1. LiTaO₂ (P6₃/mmc): derived from DFT (r2SCAN) energy gap E_g of the r²SCAN calculation used as input to G₀W₀ 2.13 eV
2. (123̄2) Lu₃AlO₆ surface (R3̄): DFT (PBEsol) E_surf 1.5 J m-2
3. Li₃TlCl₆ (C2/m): r2SCAN meta-GGA K_0 20 GPa
4. Ba2CoO4 (P21/c): r2SCAN+U largest atomic magnetic moment 2.94 μ_B, μ_0M_s 0.00 T, magnetic energy difference ΔE = E_other − E_FM (lowest-energy other order) -9 meV per magnetic atom; vs experiment: ordered moment 2.69 μB (monoclinic, single crystal, for Co, 5 K, single-crystal neutron diffraction)
5. In₂TeS₂ (Cc): r2SCAN+rVV10 E_form -0.6 eV per atom
6. (201̄) Na₂MnTiS₄ surface (P2/m): r2SCAN meta-GGA E_surf 0.5 J m-2
7. Ti5RhSb2 (I4/mcm): r2SCAN meta-GGA volumetric mass density 6.80 g/cc, energy above the convex hull of competing phases 49 meV/atom, cohesive energy per atom 4.82 eV per atom, electronic DOS g(E_F) 1.03 per eV per atom
8. Pb₄SnTe₅ (R3̄m): HSE06 with spin-orbit coupling ΔE_g (smallest vertical gap minus band gap, HSE06 with SOC) 0.00 eV, decrease in the HSE06 bandgap on including SOC 0.80 eV
9. Ca₂NCl (R3̄m): diffusion Monte Carlo on cohesion (with LDA's fixed nodes) diffusion Monte Carlo cohesive energy 4.25 eV per atom
10. Ti₆InSb (Pm3̄): r2SCAN meta-GGA V/N 18 Å3/atom
11. CaBiVO₅ (Pbca): r2SCAN+U calculated direct band gap 3.71 eV
12. Fe₅Al₄Si (P4/mmm): r2SCAN meta-GGA E_form -0.2 eV per atom
13. HfTi3 (P6/mmm), no spin: r2SCAN meta-GGA volumetric mass density 7.26 g/cc, cohesive energy per atom 5.10 eV per atom, electronic DOS g(E_F) 0.766 per eV per atom
14. L12 TiPt₃ (Pm3̄m): r2SCAN meta-GGA volumetric mass density 17.44 g/cc, energy above the convex hull of competing phases -63 meV/atom, cohesive energy per atom 6.33 eV per atom, electronic DOS g(E_F) 0.25 per eV per atom
15. SrTe₂ (Pa3̄): G0W0@r2SCAN calculated direct–fundamental quasiparticle gap difference (G₀W₀, electron–hole interaction neglected) 0.05 eV
16. Y₂CTe (P6₃/mmc): r2SCAN meta-GGA K_0 92 GPa
17. Hf₄BN₂ (Cmcm): r2SCAN meta-GGA K_0 219 GPa
18. MnCo8 (I4/mmm), (211) surface: r2SCAN meta-GGA vacuum work function 4.4 eV
19. Mg2NCl (R-3m), compare: mixture: LDA against the same mixture relaxed again ΔE_LDA vs. competing-phase mixture -20 meV/atom
20. Bi₂SiO₅ (Cmc2₁): r2SCAN+rVV10 V/N 14 Å3/atom
21. Rb₃GaF₆ (Fm3̄m): r2SCAN+rVV10 magnetic moment 0.0 μB/atom
22. Mn3Ga2Al2 (C2/m): PBEsol+DMFT at 600 K with a fixed double counting magnetic-ion contribution to the states at the poorer edge of the DMFT gap (0 if there is no gap or a wide band sets it) 0.00 %, average long-lived magnetic moment of the Mn atoms from DMFT 2.63 μ_B
23. BiTiRuO₆ (P312): r2SCAN meta-GGA shear modulus of elasticity 67 GPa, Young's modulus (Y) 174 GPa
24. La₃Ni₄Ge₄ (Immm): r2SCAN meta-GGA E_form -0.7 eV per atom
25. CdBeS₂ (Pna2₁): r2SCAN+rVV10 shear modulus of elasticity 34 GPa, Young's modulus (Y) 89 GPa
26. (101̄1) Li₂PbF₆ surface (P3̄1m): r2SCAN meta-GGA E_surf 0.5 J m-2
27. Ba₂CuS₃ (Immm): r2SCAN meta-GGA calculated energy gap 0.0 eV
28. SeS7 (C2/c): HSE06 hybrid DFT calculated direct band gap 2.98 eV
29. A15 V₃Sb (Pm3̄n): r2SCAN meta-GGA E_form -0.3 eV per atom
30. (102) Ho₄NiRh₃ surface (Pmmm), without spin polarization: r2SCAN meta-GGA E_surf 1.4 J m-2
31. anti-K2NiF4-type Sr₄Sb₂O: r2SCAN meta-GGA magnetic moment 0.0 μB/atom
32. Ti₄CuN₂ (Cmcm): r2SCAN meta-GGA K_0 205 GPa